Crystal, Symmetry, Case, experimental value, Method, Result
inverse trirutile WV2O6, -, -, "ordered moment = 0.9 μB (for V, neutron powder diffraction)", LAK, density of states within about 0.4 eV of the Fermi energy 0.246 states/eV per atom; spin polarization near EF 99.49 %; largest atomic spin magnetic moment 1.806 μB
Ti5MoBi2, I4/mmm, "Hf substituting for Ti (14-fold site), 1 in 20", -, hybrid DFT (HSE06), density of states within about 0.4 eV of the Fermi energy 0.678 states/eV per atom
HfAuAg, P4/nmm, -, -, LAK, density of states within about 0.4 eV of the Fermi energy 0.375 states/eV per atom
Ag9 In2 Sr3, C2/m, "Al at the In position (Al_In), 1-in-4 replacement", -, r2SCAN+SOC, density of states within about 0.4 eV of the Fermi energy 0.404 states/eV per atom
Ge1 Si1 Zr4, P4/mcc, "neutral Ge-on-Si antisite defect (Ge_Si), supercell size: 24 atoms", -, DFT (r2SCAN), density of states within about 0.4 eV of the Fermi energy 0.511 states/eV per atom
Co1 Ti4 Zr1, P4/mmm, -, -, hybrid DFT (HSE06), density of states within about 0.4 eV of the Fermi energy 0.808 states/eV per atom; spin polarization near EF 1.40 %; largest atomic spin magnetic moment 1.623 μB
Ge4 Mn1 Ni3 Sr2, C222, "Zn at the Ni position (Zn_Ni) (5-fold site), 1-in-9 replacement", -, WC, density of states within about 0.4 eV of the Fermi energy 0.602 states/eV per atom; spin polarization near EF 2.06 %; total magnetic moment per cell 8.668 μB; largest atomic spin magnetic moment 3.176 μB
Mg2Rh, I4/mmm, "neutral Mg vacancy, 27-atom cell", -, SG4, density of states within about 0.4 eV of the Fermi energy 0.396 states/eV per atom